DFT results

beta-CrPO4 by r2SCAN (remark: not the ground state) → volume 10.3 Å³/atom; vs experiment: CrPO4 (Imma): volume 11.74 Å³/atom (diffraction)
FeCoC2O6 (P-1) by r2SCAN → net magnetic moment 0.00 μB/atom
Hg3Cd3STe5 (Pmmm) by r2SCAN → density of states within about 0.4 eV of the Fermi level 0.321 states/eV per atom
GeSnO4 (Cmmm) by HSE06 → computed band gap 2.81 eV
Ti3Nb2Ru5 (P2/m), uniaxial strain ε = +0.8% along [100] by SCAN → density of states within about 0.2 eV of the Fermi level 0.634 states/eV per atom
InBGaAl2P5 (R3m) by GFN1-xTB (tight binding) → lowest optical phonon at the zone centre (negative if imaginary) 43.06 cm⁻¹
CsHgSb (P63/mmc) by PBE → shear modulus (Hill average) 10.90 GPa, Young's modulus (Hill average) 27.51 GPa, elastic constant C11 48.87 GPa, elastic constant C12 22.24 GPa, elastic constant C13 6.16 GPa, elastic constant C33 24.21 GPa
MgZn4O5 (Cm), biaxially strained by -2% in the (100) plane by AM05 → hole mass (harmonic mean over directions) 0.563 m_e
TaHf2NbC4 (Pmmm) by PBE+rVV10L → density of states within about 0.2 eV of the Fermi level 0.395 states/eV per atom
Na3Cu3NAs (Pmmm) by PBE → density 2.683 g/cm³, mean distance to the nearest neighbour 2.244 Å, lattice constant a 4.952 Å, lattice constant b 5.363 Å, lattice constant c 8.124 Å, mean distance from the Na site to its 2 nearest neighbours 2.613 Å
WMoS2Se2 (Pm) by LDA → computed smallest direct gap 1.258 eV; vs experiment: WMoS2Se2 (alloy, P63/mmc): optical gap 1.74 eV (nanostructure, UV-Vis absorbance)
Ti2VCN2 (P-3m1) by LDA (remark: doubtful) → density of states within about 0.2 eV of the Fermi level 0.473 states/eV per atom
NaBiO3 (R3c), initial symmetry R3c by r2SCAN → volume 13.2 Å³/atom; vs experiment: NaBiO3 (R-3): volume 14.31 Å³/atom (diffraction)
MgZnO2 (R-3m), biaxially strained by +2% in the (0001) plane by WC → computed band gap 2.20 eV; vs experiment: Mg0.5Zn0.5O (alloy): band gap 4.5 eV (film, metastable solid solution)
Cs2CoZn2O4 (C2/c) by PBE+U → lattice constant a 15.90 Å, lattice constant b 6.860 Å, lattice constant c 5.898 Å, β of the conventional cell 101.1 °
CsCl-type CoTi by PBE → density 6.696 g/cm³, mean distance to the nearest neighbour 2.582 Å, lattice constant a 2.981 Å, mean distance from the Ti site to its 8 nearest neighbours 2.582 Å; vs experiment: a = 2.995 Å (CsCl type)
scheelite-type NaO4I (I41/a), -1.5% biaxial strain in the (001) plane by PBE → mean electron effective mass 0.53 m_e
Sr2TiMnO6 (P4/mmm), P4/mmm order with 67% unlike pairs by LDA → density 5.661 g/cm³, mean distance to the nearest neighbour 2.039 Å
TaCrC2 (R-3m) by PBEsol → volume 9.7 Å³/atom
GaSnS2 (R-3m), under 7.5 GPa by PBE → volume 19.4 Å³/atom
AlN, uniaxial strain ε = +0.8% along [11-20] by MEAM (force field) → energy relative to the unstrained cell 0.371 meV/atom, uniaxial stress, positive in tension 1.396 GPa
L11 NiCu (R-3m), at 1.5 GPa by EAM (force field) → lowest optical phonon at the zone centre (negative if imaginary) 122.4 cm⁻¹
CoCu (R-3m) by MACE-MPA-0 (machine-learned potential) → volume 11.4 Å³/atom
Sr2OF2 (Cmmm) by PBEsol → mean electron effective mass 0.54 m_e